DFT-LDA run on BaCaZr2O6 (P4/mmm) finished: calculated smallest direct gap = 3.225 eV
LDA (VWN) run on γ-TiCu (P4/nmm, tetragonal) finished: density of states within about 0.2 eV of the Fermi level = 0.603 states/eV per atom, mean Fermi velocity = 3.958 10⁵ m/s
HSE06@PBE run on alpha-quartz silica (P3121, trigonal), -2% biaxial strain in the (0001) plane finished: calculated band gap = 7.8 eV [experiment: unstrained SiO2 (quartz, P3121): band gap = 9.0 eV (approximate)]
DFT (PBEsol) run on ZrHfGe2Si2 (C2), -1.5% uniaxial strain along [001] finished: longest distance from Si to its first shell of neighbours = 3.431 Å, mean transverse strain = 0.318 %
DFT (PBE) run on BaSrZr2O6 (Amm2, orthorhombic) (remark: doubtful: it includes the strain energy of another functional's geometry) finished: formation energy = -3.3 eV per atom
PBE+D3(BJ) run on ZrTiSe4 (P-4m2) finished: volume = 22 Å³ per atom [experiment: ZrTiSe4 (P2/m): volume = 23.13 Å³/atom (diffraction)]
rVV10 run on Ge2Sc2Te5 (P-3m1, trigonal), +2% uniaxial strain along [1-100] finished: lattice constant a = 4.294 Å, lattice constant c = 17.15 Å, density = 5.359 g/cm³, mean distance to the nearest neighbour = 2.960 Å, shortest distance from Ge to its first shell of neighbours = 3.017 Å, longest distance from Ge to its first shell of neighbours = 3.063 Å
PET-OMat-S (machine-learned potential) run on NbAlC2 (P4/mmm, tetragonal) finished: lowest optical phonon at the zone centre (negative if imaginary) = 160.8 cm⁻¹